Computed values

When Al2PAs (P-4m2) is calculated with GW (G0W0@PBEsol), the calculated band gap Eg is 2.04 eV.
We ran MACE-MPA-0 (machine-learned potential) on RuCoAl2 (P4/mmm) and found that its volume is 12.7 Å³ per atom.
Measurements on unstrained Mo2N (I41/amd) find a volume of 11.76 Å³/atom (diffraction). When Mo2N (I41/amd) (-1% biaxial strain in the (001) plane) is calculated with PBEsol, the volume is 11.7 Å³ per atom.
When Ta2SiGe (Pmm2) is calculated with PET-OMAD-S (machine-learned potential), the Voigt–Reuss–Hill shear modulus is 49.55 GPa, the polycrystalline Young's modulus (Hill) is 135.9 GPa, the Voigt-Reuss-Hill Poisson ratio ν_VRH is 0.372, the isotropic aggregate VP is 4.505 km s⁻¹, the transverse sound velocity vt of the polycrystalline aggregate is 2.035 km s⁻¹ and the elastic-constant Debye temperature TD is 270.9 K.
When strontium zirconium oxide (Cmcm) is calculated with PBEsol, the calculated smallest direct gap is 3.550 eV.
As measured, BaTiO3 (tetragonal, P4mm) has a smallest direct gap of 3.05 eV (single crystal, 298 K, from k^2 extrapolation, optical absorption edge). When rhombohedral barium titanium oxide (R3m) is calculated with PBEsol, the calculated smallest direct gap is 3.021 eV.
We ran MACE-MPA-0 (machine-learned potential) on SnPbBa2O6 (P4/mmm) and found that its bulk modulus K is 113 GPa.
When Al6CuIr (P-6m2) is calculated with PET-OMat-S (machine-learned potential), the Voigt–Reuss–Hill shear modulus is 16.07 GPa, the polycrystalline Young's modulus (Hill) is 46.07 GPa, the elastic tensor component C11 is 149.0 GPa, the elastic tensor component C12 is 145.1 GPa, the elastic tensor component C13 is 59.18 GPa and the elastic tensor component C33 is 211.4 GPa.
We ran rev-vdW-DF2 on VInP2Cl2 (Pm) ((100) plane strained biaxially by +0.5%) and found that its lattice parameter a is 4.469 Å, its b-axis length is 3.423 Å, its c-axis length is 8.258 Å, its crystal density is 3.928 g/cm3, its average distance from each atom to its closest neighbor is 2.443 Å and its shortest center-to-vertex distance in the Cl coordination polyhedron is 2.345 Å.
When NbCrN2 (R-3m) (at 5 GPa) is calculated with PBE, the magnetization M is 0.45 μB/atom.
We ran rVV10 on In2ClI (Amm2) and found that its volume is 34.5 Å³ per atom.
When TaBiCs4F12 (P-3m1) (-2% uniaxial strain parallel to [1-100]) is calculated with PBE, the strain energy Es is 0.789 meV/atom and the uniaxial stress (tension positive) is -0.390 GPa.
We ran LDA on AlMn3Si (Pm-3m) (at 10 GPa) and found that its calculated band gap Eg is 0.00 eV.
We ran PBE on VRuLa2O6 (P4/mmm) (at 5 GPa) (remark: doubtful) and found that its D(E) averaged from about 0.2 eV below to about 0.2 eV above EF is 0.493 states/eV per atom and its largest single-site spin moment (m_max) is 1.274 Bohr magnetons.
When AlAgCaLi (F-43m) (at 10 GPa) is calculated with PBE, the calculated band gap Eg is 0.00 eV.
When Ba3ZrTi2O9 (P4mm) (at 15 GPa) is calculated with vdW-DF2, the CBM effective mass is 0.63 m0.
When HfAl2BaO6 (P4/mmm) (at 7.5 GPa) is calculated with optB86b-vdW (remark: doubtful), the harmonic average of the effective mass of holes over crystal directions is 1.839 m0.
When Co2RhRu (P3m1) (+1.5% (0001) biaxial strain, out-of-plane dimension fixed) is calculated with LDA, the calculated band gap Eg is 0.00 eV.
We ran PET-OMat-S (machine-learned potential) on CsCl-type titanium monoaluminide (remark: without LO-TO splitting) and found that its top zone-centre optical mode is 314 cm⁻¹.
We ran HSE06 on Ga3PAs2 (Imm2) and found that its calculated band gap Eg is 1.86 eV.
As measured, unstrained RbO3Cl (R3m) has a refractive index of 1.572 (powder, at 589 nm, in the basal plane, grain immersion in white light). We ran PBE+D3(BJ) on RbO3Cl (R3m) (+1.6% strain along the [1-100] axis, no transverse cell relaxation) and found that its ε∞ (isotropic average) is 2.275 and its zero-frequency electronic refractive index (directional average) is 1.508.
When a sheet of gold monobromide (under an in-plane biaxial strain of +1%) is calculated with r²SCAN, the calculated smallest direct gap is 2.468 eV.
We ran PET-MAD-S 1.6 (machine-learned potential) on 18R-ZnS (R3m) (+1% uniaxial strain along [0001]) and found that its strain energy Es is 0.745 meV/atom and its uniaxial stress (tension positive) is 1.208 GPa.
We ran r²SCAN on lutetium dihydride (Fm-3m) (fixed LaH2 cell) and found that its elastic tensor component C44 is 20.45 GPa, its Voigt-Reuss-Hill Poisson ratio ν_VRH is -0.073, its isotropic aggregate VP is 2.640 km s⁻¹, its transverse sound velocity vt of the polycrystalline aggregate is 1.929 km s⁻¹ and its elastic-constant Debye temperature TD is 250.4 K.